{"compound": "MoGeC₂", "space_group": "R3m", "method": "DFT-PBE", "remark": "doubtful: it includes the strain energy of another functional's geometry", "formation energy from the elements [eV per atom]": 0.60}
{"compound": "Nb₃CN₂", "space_group": "I4/mmm", "method": "optB88-vdW", "density of states within about 0.2 eV of the Fermi energy [states/eV per atom]": 0.449}
{"compound": "rocksalt AgCl", "experimental value": "formation enthalpy = -127 kJ/mol, or -0.6581 eV/atom (cubic, 298 K)", "method": "DFT-PBEsol", "formation energy from the elements [eV per atom]": -0.42}
{"compound": "rhombohedral Al₄C₃", "system": "(0001)-plane biaxial strain: -0.5%", "experimental value": "unstrained Al4C3 (R-3m): volume = 11.42 Å³/atom (diffraction)", "method": "PET-MAD-S 1.6 (machine-learned potential)", "volume [Å3/atom]": 11.4}
{"compound": "VTaN", "space_group": "P3m1", "system": "at the lattice parameters of TaVC", "method": "DFT-PBEsol", "density of states within about 0.2 eV of the Fermi energy [states/eV per atom]": 0.487, "Fermi-surface average of v_F [10⁵ m/s]": 4.617, "intraband plasma frequency ω_p (isotropic average) [eV]": 5.064, "ħω_p,ab [eV]": 4.923, "bare c-axis plasma frequency ω_p,c [eV]": 5.333, "directionally averaged resistivity–mean free path product [10⁻¹⁶ Ω m²]": 10.08}
{"compound": "B1 ZrC", "experimental value": "volume = 12.98 Å³/atom (298 K, diffraction)", "method": "DFT-r2SCAN", "volume [Å3/atom]": 13.1}
{"compound": "ordered Ga₀.₅In₀.₅N", "space_group": "I4̄2d", "system": "at the lattice parameters of ScInN₂", "experimental value": "Ga0.5In0.5N (alloy, wurtzite, P63mc): band gap = 1.75 eV (film, 295 K, optical absorption)", "method": "DFT (LDA)", "theoretical E_g [eV]": 0.15}
{"compound": "AuRh₃Mg₄", "space_group": "Im3̄m", "method": "DFT-PBEsol", "volume [Å3/atom]": 15.1}
{"compound": "cubic Ca₂Ge", "method": "DFT (LDA)", "theoretical E_g [eV]": 0.51}
{"compound": "HfNb3N4", "space_group": "P-6m2", "method": "DFT-PBEsol", "remark": "without LO-TO splitting", "highest phonon wavenumber at q = 0 (without LO–TO splitting) [cm-1]": 656}
{"compound": "Ca₂PBr", "space_group": "R3̄m", "method": "DFT-PBEsol", "low-frequency dielectric constant": 12.9}
{"compound": "bct In", "method": "DFT-r2SCAN", "in-plane ρλ product [10⁻¹⁶ Ω m²]": 6.802, "ρ_0λ along c [10⁻¹⁶ Ω m²]": 7.761}